First-principles data

## rhombohedral Ti3Zr2Hf2N7 [R3m], (0001) biaxial strain, ε∥ = +1.5%, ε⊥ = 0
PET-OMAD-S (machine-learned potential) results
energy relative to the unstrained cell: 7.991 meV/atom
mean in-plane stress, positive in tension: 7.835 GPa

## KYS2 [R-3m], at 3 GPa
RPBE results
calculated band gap: 2.41 eV
experimental value: KYS2 (R-3m): optical gap 4.01 eV (at room temperature, from photoluminescence excitation spectra, on an Eu-doped single crystal)